DFT results

[PBEsol] InLiCs₂Cl₆ [P4/mmm], +0.8% (001) biaxial strain: cell volume per atom = 28.1 A^3/atom [observed: unstrained InLiCs2Cl6 (R-3m): volume 28.02 Å³/atom (diffraction)]
[PBEsol] Sc₃Y₂N₅ [C2/m]: min. Y–1NN distance = 2.323 Å, distance from yttrium to the furthest atom in its first coordination sphere = 2.424 Å
[PBEsol] CrOF, sheet: E_vac − E_VBM = 6.08 eV
[PBE] VMnAs₂ [P3̄m1]: E_form = -0.33 eV atom⁻¹